Computed values

We ran RPBE on the (103) surface of tetragonal ThNi₂Ge₂ (I4/mmm, tetragonal) and found that its DFT-RPBE adsorption energy Ead of molecularly adsorbed N₂ is -0.15 eV. In the lab, CdGa2Se4 (I-4) shows a bulk modulus of 41.5 GPa (experimental value quoted from Grzechnik et al.). When defect chalcopyrite cadmium selenogallate is calculated with r2SCAN+rVV10, the K0 is 41 GPa. When cubic PtGeTe (P2₁3, cubic) is calculated with r²SCAN, the ρ_calc is 10.52 g/cm3 and the atomization energy per atom is 4.42 eV/atom. When the (022̄1) surface of rhombohedral Dy₃₁SbO₄₈ (R3, rhombohedral) is calculated with r²SCAN, the specific surface energy is 1.05 J m-2. We ran r²SCAN on rhombohedral Hf₂IrPdSnAs (R3m, rhombohedral) and found that its formation energy from the elements is -0.88 eV/atom. We ran r²SCAN on alpha-VO(SO4) (P4/n) (remark: the magnetic order is undecided) and found that its magnetization M is 0.14 μB per atom. We ran RPBE on the (100) surface of cubic palladium diantimonide (PdSb₂) (Pa3̄, cubic) and found that its O adsorption energy (RPBE) is 1.17 eV, its adsorption energy of OOH calculated with the RPBE functional is 3.88 eV and its RPBE adsorption energy of O relative to that of OOH is -2.71 eV. When cubic MgTiRuPt (F4̄3m, cubic) is calculated with r²SCAN, the magnetization M is 0.00 μB per atom. Experiment gives NaSbSe2 (β, NaCl type, high-temperature modification, Fm-3m) a density of 4.68 g/cm³ (directly measured, not X-ray density). When cubic NaSbSe₂ (Fd3̄m, cubic) is calculated with r2SCAN+rVV10, the ρ_calc is 4.99 g/cm3, the decomposition energy ΔEd (compound minus competing phases) is 26 meV per atom and the atomization energy per atom is 3.05 eV/atom. When Fe2CoSn3 (Cmmm) is calculated with r²SCAN, the ρ_calc is 7.99 g/cm3, the decomposition energy ΔEd (compound minus competing phases) is 167 meV per atom, the atomization energy per atom is 3.89 eV/atom and the electronic density of states at the Fermi level N(EF) is 0.56 per eV per atom. We ran r2SCAN+rVV10 on orthorhombic K₄Hg₂PoSe (Amm2, orthorhombic) and found that its formation energy from the elements is -0.72 eV/atom. We ran GGA-PBEsol on cubic Ru₂ZnSn (Fm3̄m, cubic) and found that its K0 is 208 GPa. We ran GGA-PBEsol on triclinic BIT (Bi₄Ti₃O₁₂) (P1̄, triclinic) and found that its calculated direct band gap is 2.01 eV. We ran r²SCAN on tetragonal NaInSe₂ (I4̄2d, tetragonal) and found that its ρ_calc is 4.05 g/cm3, its decomposition energy ΔEd (compound minus competing phases) is 9 meV per atom and its atomization energy per atom is 3.14 eV/atom. When TaRh5Bi2 (I4/mmm) is calculated with r²SCAN, the magnetization M is 0.00 μB per atom. We ran r²SCAN on tetragonal RhIr₃P₂ (I4₁md, tetragonal) and found that its K0 is 288 GPa. When the (010) surface of Zn2I3F (Cmc21) is calculated with r²SCAN, the specific surface energy is 0.01 J m-2. When the (111) surface of monoclinic CsRbPdGe₂ (C2, monoclinic) is calculated with r2SCAN+rVV10, the specific surface energy is 0.36 J m-2. We ran r²SCAN on the (112) surface of tetragonal Au₄Al₃ (I4/mmm, tetragonal) and found that its work function φ is 4.66 eV. Experimentally, Pb2WO5 (phase not stated) has a static permittivity of 16.4 (ceramic, microwave frequency). When Pb2WO5 (C2/m) is calculated with r²SCAN, the static dielectric constant κ is 18.0. We ran r2SCAN+rVV10, against HSE06's band edges on substitutional indium on the tin site (In(Sn)) in rhombohedral Sc₂Sn₃Br₁₂ (R3c, rhombohedral) and found that its deepest defect level measured from the nearest band edge is 1.52 eV, its donor energy level below the bottom of the conduction band is 2.04 eV and its acceptor energy level EA measured from the top of the valence band is 1.52 eV. When monoclinic Co₃Ir₅ (C2/c, monoclinic) is calculated with r²SCAN, the shear modulus μ is 137 GPa and the elastic modulus is 356 GPa. We ran r²SCAN on tetragonal MgGa₂SiN₄ (I4̄2m, tetragonal) and found that its magnetization M is 0.00 μB per atom. We ran r²SCAN on Hf18C12Te5 (P-62m) (remark: with most of the surface rearranged) and found that its average surface energy of the equilibrium crystal shape is 0.58 J m-2, its fraction of the Wulff shape covered by the predominant {hkl} family is 80 % and its particle elongation (Gibbs–Wulff construction) is 1. We ran r2SCAN+rVV10 on Ca2Hg5In (Pmmn) and found that its shear modulus μ is 11 GPa and its elastic modulus is 31 GPa. We ran r²SCAN on Ta2GaN (P63/mmc) and found that its magnetization M is 0.00 μB per atom. When Ti5N6 (C2/m) is calculated with r²SCAN, the cell volume per atom is 10.0 Å³ per atom. We ran r²SCAN on tetragonal Ti₃Re₂In₂ (I4/mmm, tetragonal) and found that its cell volume per atom is 17.9 Å³ per atom. We ran r²SCAN on helium at an interstitial site (Heᵢ) in tetragonal ZrNiSiTe (P4/nmm, tetragonal) (remark: in a cell of 16 atoms) and found that its binding energy of a single interstitial He atom is -2.29 eV and its volume occupied by a single inserted He atom is 9.4 Å3. When the (0001) surface of trigonal Li₂Zr₃N₄ (P3m1, trigonal) is calculated with r²SCAN, the specific surface energy is 0.17 J m-2. We ran r²SCAN on the (105) surface of tetragonal Ba₃Cu₂ScInO₅Te₂ (I4mm, tetragonal) (remark: may be polar) and found that its specific surface energy is 0.64 J m-2. We ran r²SCAN on the (021) surface of orthorhombic Sc₃Ti₂Ge₃ (Pnma, orthorhombic) and found that its specific surface energy is 1.40 J m-2.